First-principles data

At the GGA-PBE level, Sn2CSe6 in #21 shows a mean atomic volume of 35 A^3/atom.

According to GGA-PBE, ordered RuGe0.5Si0.5 in #11 has a ΔHf of -0.4 eV atom⁻¹.

At the Tersoff (force field) level, Ge3Si7 in Imm2 (+3% biaxial strain in the (001) plane) shows a strain-induced change in total energy of 16.41 meV/atom and a mean in-plane stress (negative in compression) of 4.094 GPa.

According to HSE06@PBE, Al3B5N8 in Pmm2 has a calculated energy band gap of 4.8 eV.

At the GGA-PBE level, Sn4AgAu3 in #146 ((0001) in-plane biaxial strain of -0.5%) shows a mean atomic volume of 23 A^3/atom.

At the r2SCAN+rVV10 level, ordered Hf0.5Ti0.5C in #123 shows a ΔHf of -1.1 eV atom⁻¹.

According to AM05, VAgK2Te4 in #70 has a conduction-band effective mass of 1.41 m_e.

At the SevenNet-0 (machine-learned potential) level, wurtzite ZnO in P63mc (+1.5% biaxial strain in the (0001) plane) shows a strain-induced change in total energy of 3.594 meV/atom and a mean in-plane stress (negative in compression) of 3.064 GPa.

According to r2SCAN+D3(BJ), Ga4PbTe7 in #164 (remark: doubtful: it includes the strain energy of another functional's geometry) has a ΔHf of -0.2 eV atom⁻¹.

According to WC, ordered Ba0.5Sr0.5RuO3 in #123 ((001) in-plane biaxial strain of -4.5%, no out-of-plane cell relaxation) has a mean density of states in a window of roughly ±0.2 eV centred on EF of 0.657 states/eV per atom.

According to SCAN, V in #229 (under 10 GPa) has a mean atomic volume of 13 A^3/atom. In experiments on V (Im-3m) at ambient pressure, the volume is 13.94 Å³/atom (diffraction).

According to HSE, ZnMoCs2F6 in #225 has a net spin moment of 0.2 μB/atom.

According to LDA, In2AsSb in P-4m2 (remark: doubtful: it includes the strain energy of another functional's geometry) has a ΔHf of -0.1 eV atom⁻¹.

At the GGA-PBEsol level, ordered Sb2SeS0.5Te1.5 in #8 shows a mean atomic volume of 28 A^3/atom.

According to r²SCAN, Ge3SSeTe in P3m1 has a calculated Eg (direct) of 0.781 eV.

At the HSE level, a freestanding sheet of ordered Hf0.5Zr0.5S2 (in-plane strain: +2%, biaxial) shows an ionization potential (IP) of 7.1 eV.

According to GGA-PBEsol, MgCuSe2 in #160 (-1% strain applied along the [0001] axis) has an average Poisson strain of 0.366 %.

At the HSE06@PBE level, ordered Mg0.5Zn0.5S0.5Se0.25Te0.25 in #1 ((001) in-plane biaxial strain of -3%) shows a calculated energy band gap of 2.6 eV.

At the PBE0@PBE level, Hf3SiO8 in #12 shows a calculated energy band gap of 5.4 eV.

At the revTPSS level, Ga3NPAs in #156 shows a calculated energy band gap of 0.0 eV.

According to GGA-PBE, In3BiO6 in #146 (under uniaxial strain of +3% in the [11-20] direction, other dimensions fixed) has a strain-induced change in total energy of 8.122 meV/atom and a stress along the uniaxial loading direction (positive for tension) of 6.387 GPa.

At the WC level, ordered W0.5Mo0.5N in #164 shows a ΔHf of -0.7 eV atom⁻¹.

According to GGA-PBEsol, InFe2O4 in #166 has a net spin moment of 1.3 μB/atom.

At the r²SCAN level, TaNbS5 in P21/m shows an average S-site bond length (first coordination sphere) of 2.506 Å.

According to WC, CsCl-type MnV (under +1.8% shear between [001] and [110]) (remark: doubtful) has a mean density of states in a window of roughly ±0.2 eV centred on EF of 0.361 states/eV per atom.

According to GGA-PBEsol, Sc2O2Te in I4/mmm has a ΔHf of -2.8 eV atom⁻¹.

At the GGA-PBEsol level, sidorenkite (MnNa3CPO7) (under uniaxial strain of +2% in the [001] direction, other dimensions fixed) shows a conduction-band effective mass of 0.53 m_e.

At the MACE-MPA-0+D3(BJ) (machine-learned potential) level, Al2GaIn3N6 in #156 shows a mean atomic volume of 13 A^3/atom.

At the PET-OMat-S (machine-learned potential) level, TiScN2 in #156 shows a ΔHf of -1.9 eV atom⁻¹.

At the PBE0@PBE level, SnCO4 in #82 ((001) in-plane biaxial strain of +2.4%) shows a calculated energy band gap of 5.1 eV.

According to GGA-PBE, GaCuAsCl in #9 (-0.75% strain applied along the [010] axis) has a strain-induced change in total energy of 0.275 meV/atom and a stress along the uniaxial loading direction (positive for tension) of -0.456 GPa.

According to PET-MAD-S 1.6 (machine-learned potential), cubic PbCsF3 in #221 (+1.5% strain applied along the [001] axis) has a mean atomic volume of 23 A^3/atom. In the lab, unstrained PbCsF3 (Pm-3m) shows a volume of 22.12 Å³/atom (diffraction).